* K2TiS3 (space group Cmc21): DFT-PBE V/N 27.3 A^3/atom
* Br1 Co1 O3 Sr2 (space group P4/nmm, No. 129): DFT-PBE V/N 18.1 A^3/atom
* La2 Ni1 O6 V1 (space group P2$_{1}$/c, No. 14): DFT-r2SCAN V/N 11.9 A^3/atom
* As1 Ba6 Bi2 N1 (space group Fm$\bar{3}$m, No. 225): r2SCAN+rVV10 V/N 39.3 A^3/atom
* Ag4 Au1 Sb1 Te4 (space group Cc, No. 9): r2SCAN+rVV10 V/N 26.6 A^3/atom
* Cl6 Ni1 Tc1 (space group R$\bar{3}$, No. 148): r2SCAN+rVV10 V/N 20.4 A^3/atom
* Li1 Rb2 S4 V1 (space group Fddd, No. 70): DFT-PBE V/N 29.3 A^3/atom; vs experiment: volume = 27.53 Å³/atom (diffraction)
* CuAu-I-type MnPt: DFT-r2SCAN V/N 14.7 A^3/atom; vs experiment: volume = 14.66 Å³/atom (diffraction)